{"compound": "In2AlGaSe4", "space_group": "No. 1", "method": "DFT-r2SCAN", "volume per atom [Å³ per atom]": 28.0}
{"compound": "In5ScN6", "space_group": "P31m", "method": "DFT-PBEsol", "calculated VBM–CBM gap [eV]": 0.68}
{"compound": "Ni2Ge", "space_group": "No. 194", "method": "DFT-HSE06", "calculated VBM–CBM gap [eV]": 0.00}
{"compound": "BaAg2SnS4", "space_group": "No. 23", "method": "r²SCAN+D3(BJ)", "calculated minimum direct band gap [eV]": 1.445}
{"compound": "CaPtGaAl2", "space_group": "No. 107", "method": "DFT-r2SCAN", "volume per atom [Å³ per atom]": 19.2}
{"compound": "RhCu2In", "space_group": "No. 123", "system": "+2.4% uniaxial deformation along [001], cell otherwise fixed", "method": "r²SCAN+D3(BJ)-ATM+SOC", "DOS near EF (about ±0.2 eV) [states/eV per atom]": 0.224, "average Fermi velocity [10⁵ m/s]": 7.096, "E(ε) − E(0) [meV per atom]": 5.221, "uniaxial stress (tension positive) [GPa]": 4.841}
{"compound": "YBiO3", "space_group": "No. 148", "method": "SCAN0", "calculated minimum direct band gap [eV]": 4.807, "observed": "YBiO3 (defective fluorite-type cubic, Fm-3m): smallest direct gap = 3.6 eV (film, spectroscopic ellipsometry and optical transmission)"}
{"compound": "AgGaSe2O8", "space_group": "No. 12", "system": "under biaxial strain of -2% in the (001) plane", "method": "TASK", "calculated minimum direct band gap [eV]": 2.798}
{"compound": "KCd2InSe4", "space_group": "No. 121", "system": "under biaxial strain of +2% in the (001) plane", "method": "DFT-HSE06", "remark": "doubtful: it relaxed to a cell whose proportions differ from the given one's by over 8%", "calculated minimum direct band gap [eV]": 1.542, "E(ε) − E(0) [meV per atom]": 1.586, "avg. in-plane stress (+ = tension) [GPa]": 0.393}
{"compound": "Ca2CoPt3", "space_group": "No. 166", "method": "SCAN+rVV10", "remark": "not the ground state", "formation energy per atom [eV/atom]": -0.95}
{"compound": "SnZnS2", "space_group": "No. 186", "method": "SCAN+rVV10", "volume per atom [Å³ per atom]": 23.1}
{"compound": "orthorhombic LaInO3", "space_group": "No. 62", "system": "-2.25% uniaxial deformation along [100], cell otherwise fixed", "method": "DFT-PBEsol", "low-frequency dielectric constant": 25.2, "observed": "unstrained LaInO3 (orthorhombic perovskite, Pnma): static permittivity = 23.7 (single crystal)"}
{"compound": "Ru2RhCo", "space_group": "P2/m", "system": "on the lattice of Ru2RhPt", "method": "optB86b-vdW", "net magnetic moment μ [μB per atom]": 0.23}
{"compound": "Ta4Pt3", "space_group": "No. 191", "method": "DFT-r2SCAN", "density [g/cm3]": 18.55, "avg. NN distance rNN [Å]": 2.643, "a-axis lattice constant [Å]": 5.176, "unit-cell edge length c [Å]": 5.049, "⟨dNN⟩ (Pt site, 12-fold coordination) [Å]": 2.807}
{"compound": "Ti4SnGeAs2Te4", "space_group": "No. 121", "method": "DFT (LDA)", "remark": "doubtful: the cell and its end members may not have kept one structure", "E_mix (ref. Ti2GeAsTe2 and Ti2SnAsTe2, both P-4m2) [meV per atom]": 5.369}
{"compound": "BaCdO2", "space_group": "No. 152", "method": "r²SCAN+rVV10", "remark": "doubtful", "harmonic mean of the directional hole effective masses [m_e]": 3.943}